compound & space group & functional & result & expt. \\
\hline
tetragonal RhIr$_{3}$ & I4/mmm & r2SCAN & bare Drude plasma energy 9.14 eV; unscreened plasma energy (minimum over polarisation directions) 8.52 eV; −ε′/ε″ (633 nm) 0.69; solar absorptance α$_{s}$ (opaque) 19 %; daylight transmittance of a 10 nm film 9 %; hyperbolic bandwidth 0.00 eV & - \\
Ca2N & R-3m & r2SCAN+rVV10 & bare Drude plasma energy 2.82 eV; unscreened plasma energy (minimum over polarisation directions) 0.90 eV; lowest-energy plasmon 1.45 eV; interband absorption onset energy 1.93 eV; optical transparency window width ΔE above the plasmon 0.48 eV; solar absorptance α$_{s}$ (opaque) 67 % & plasma energy 2.78 eV (Drude-Lorentz fit to reflectivity) \\
orthorhombic Ba$_{2}$Pt$_{2}$In & Immm & r2SCAN & bare Drude plasma energy 3.65 eV; unscreened plasma energy (minimum over polarisation directions) 2.03 eV; lowest-energy plasmon 10.12 eV; −ε′/ε″ (633 nm) 0.11; solar absorptance α$_{s}$ (opaque) 47 %; daylight transmittance of a 10 nm film 35 % & - \\
orthorhombic MoNi$_{2}$B$_{4}$ & Immm & r2SCAN & bare Drude plasma energy 3.76 eV; unscreened plasma energy (minimum over polarisation directions) 3.31 eV; lowest-energy plasmon 23.69 eV; solar absorptance α$_{s}$ (opaque) 46 %; daylight transmittance of a 10 nm film 26 %; hyperbolic bandwidth 0.00 eV & - \\
tetragonal Ba$_{2}$Hg & I4/mmm & r2SCAN+rVV10 & bare Drude plasma energy 3.60 eV; unscreened plasma energy (minimum over polarisation directions) 3.26 eV; lowest-energy plasmon 6.24 eV; −ε′/ε″ (633 nm) 0.73; solar absorptance α$_{s}$ (opaque) 42 %; daylight transmittance of a 10 nm film 46 % & - \\
cubic MnFeIrSi & F$\bar{4}$3m & r2SCAN & bare Drude plasma energy 3.40 eV; lowest-energy plasmon 20.28 eV; solar absorptance α$_{s}$ (opaque) 47 %; daylight transmittance of a 10 nm film 24 %; average interband contribution to Im(ε) in the 800–2500 nm range 33 & - \\
skutterudite CaFe$_{4}$P$_{12}$ & - & r2SCAN & bare Drude plasma energy 1.43 eV; lowest-energy plasmon 21.30 eV; solar absorptance α$_{s}$ (opaque) 59 %; daylight transmittance of a 10 nm film 31 %; average interband contribution to Im(ε) in the 800–2500 nm range 9.7 & - \\
hexagonal ScPtSn & P$\bar{6}$2m & r2SCAN & bare Drude plasma energy 2.99 eV; unscreened plasma energy (minimum over polarisation directions) 0.97 eV; lowest-energy plasmon 11.60 eV; solar absorptance α$_{s}$ (opaque) 47 %; daylight transmittance of a 10 nm film 19 %; hyperbolic bandwidth 0.41 eV & - \\